Calculated properties

compound & space group & system & experiment & method & calculated E$_g$ [eV] \\
\hline
Ge2SSe & P21/m & sheet, 2 layers & bulk Ge2SSe (alloy, Pnma): band gap 1.28 eV (optical absorption) & GLLB-SC & 1.96 \\
wurtzite GaP & P63mc & - & GaP (wurtzite, P63mc): band gap 2.13 eV (nanostructure, 4 K) & PBE+D3 & 1.28 \\
NaCl-type scandium monocarbide & - & - & band gap 0 eV (a metal, no gap) & r²SCAN & 0.00 \\
LiSiNO & Pca21 & (100) surface, 13.1 Å film & - & HSE06@PBE & 5.07 \\
CdSb-type zinc monoantimonide & - & (001)-oriented surface, 4.0 Å slab & bulk ZnSb (Pbca): band gap 0.56 eV (298 K, from conductivity slope or optical absorption edge, not stated which) & HSE06@PBE & 1.28 \\
TlI (thallium iodide) & - & (110) slab, thickness ~15 Å, K replacing the outermost Tl atoms & - & PBEsol & 1.76 \\
SnO & Pmn21 & sheet, 1 layer & SnO (P4/nmm): optical gap 4.2 eV (nanostructure, 1 layer, electron energy-loss onset) & HSE06@PBE & 3.34 \\
galena (lead sulfide) & Fm$\bar{3}$m & (110)-oriented surface, 18.8 Å slab & bulk PbS (NaCl type, Fm-3m): band gap 0.42 eV (300 K, direct) & HSE06 & 0.56 \\
wurtzite indium phosphide & - & (10$\bar{1}$0)-oriented surface, 7.1 Å slab & InP (P63mc): band gap 1.42 eV (nanostructure, 300 K, photoluminescence) & PBE+D3 & 1.29 \\
CdCl$_2$ (cadmium chloride) & R$\bar{3}$m & freestanding sheet, 1-layer-thick film & bulk CdCl2 (R-3m): band gap 6.4 eV (single crystal, near-normal-incidence reflectance) & LDA & 4.18 \\
PbGeCTe & R3m & freestanding sheet, 3 monolayers & - & LDA & 0.00 \\
CsCl-type cesium hydride & Pm$\bar{3}$m & (110)-oriented surface, 5.4 Å slab & CsH (Fm-3m): band gap 4.4 eV (at zero pressure) & PBE+D3(BJ) & 2.14 \\
Cd3ZnS4 & P-43m & - & - & r²SCAN & 1.72 \\
ordered PbS$_{0.75}$Te$_{0.25}$ & C2/m & (100)-oriented surface, 21.3 Å slab & - & PBE & 0.74 \\
Fe$_2$Cr$_3$ & C2/m & (100)-oriented surface, 17.1 Å slab & - & LDA & 0.00 \\
NiMo & - & (001) slab, approximately 11 Å in thickness, {001}-oriented with respect to the parent tetragonal axes & - & PBE & 0.00 \\
ordered Si$_{0.5}$Ge$_{0.5}$O$_2$ & C222$_1$ & - & - & HSE06 & 6.14 \\
ZnAgLaAs$_2$ & P3m1 & (11$\bar{2}$0)-oriented surface, 4.3 Å slab & - & PBEsol & 1.00 \\
zinc-blende tin carbide & - & (110)-oriented surface, slab thickness 8.9 Å, H-passivated & - & PBE+D3(BJ) & 1.83 \\
MgGeCS & Pmm2 & - & - & r²SCAN & 0.77 \\
Mo$_3$W$_2$Nb & Cmm2 & (010)-oriented surface, 4.5 Å slab & - & PBE & 0.00 \\
InHCl$_2$ & P4/mmm & - & - & PBEsol & 0.00 \\
PbZrSrBaO$_6$ & F$\bar{4}$3m & - & - & TASK & 3.37 \\
ordered In$_{0.5}$Al$_{0.5}$N & Pmn2$_1$ & (100)-oriented surface, 8.2 Å slab & In0.5Al0.5N (alloy, wurtzite, P63mc): optical gap 2.56 eV (film, sputtered on sapphire, degenerate n-type 10^20-10^21 cm-3, Burstein-Moss shifted) & LDA & 1.15 \\